Formula, Space group, Theory, Remark, E_f [eV/atom], measured
ordered HgS0.8Se0.2, I-4m2, PET-OMAD-S (machine-learned potential), -, -0.19, -
As2I2PtTa, Pm, LDA, doubtful: it includes the strain energy of another functional's geometry, -0.31, -
Ti3WCo8, R3m, r2SCAN, doubtful: it includes the strain energy of another functional's geometry, -0.05, -
CsI3Sr, Pm-3m, AM05, -, -1.97, -
Al3BGa2N6, P3m1, PBE, -, -0.87, -
CdPbSSe, P3m1, PBE, -, -0.49, -
ordered SnS0.25Se0.25Te0.5, Pm, PET-OMat-S (machine-learned potential), doubtful: it includes the strain energy of another functional's geometry, -0.34, -
O4SiZr, P2_1/c, PBEsol, -, -3.03, O4SiZr (phase not stated): formation enthalpy -2033.4 kJ/mol (298 K)
Pb2TiSnO6, P4/mmm, TPSS, doubtful: it includes the strain energy of another functional's geometry, -1.88, -
LiS3Ta, Amm2, LDA, -, -1.05, -
Ge2HfNi, Pmn2_1, PBEsol, -, -0.43, -
ordered Si2.5Ge0.5P4, Cc, LAK, doubtful: it includes the strain energy of another functional's geometry, 0.01, -
HfSi2O6, C2/c, PBEsol, doubtful: it includes the strain energy of another functional's geometry, -3.01, -
BrCu2H3O3, R-3m, LDA, doubtful: it includes the strain energy of another functional's geometry, -0.93, "CuBr2(Cu(OH)2)3 (phase not stated): formation enthalpy -378.1 kcal/mol (single crystal, 298 K)"
MgO2Pb, P4mm, LDA, -, -1.73, -
Nb2S5, Pmmn, r2SCAN, -, -0.87, -
BaCdFSb, P4/nmm, PBE, doubtful: it includes the strain energy of another functional's geometry, -1.90, -
MgSnTe2, P4/mmm, PBEsol, -, -0.55, -
ordered Cd0.6Hg0.4S0.8Se0.2, R3m, PBE, -, -0.43, -
corundum-type O3Ti2, R-3c, PBE, -, -2.89, "formation enthalpy -1521 kJ/mol (trigonal, 298 K)"
LuScTa2O8, P2, r2SCAN, -, -3.52, -
CoGe3Si3W2, I4mm, r2SCAN, -, 0.03, -
cubic GeTe, -, PBEsol, -, -0.09, GeTe (R3m): formation enthalpy -0.257 eV per atom (at 298 K)
Ag2In3, P-3m1, PBE, -, 0.01, -